Calculated properties

crystal & symmetry & system & method & result & experimental value \\
\hline
TiSi2C3 & P3m1 & -3% uniaxial strain along [0001] & PBEsol+DMFT & computed band-gap energy 1.26 eV & - \\
SnS & P21/m & - & vdW-DF2 & atomic volume 29.2 Å3/atom & SnS (Pnma): volume = 24.19 Å³/atom (diffraction) \\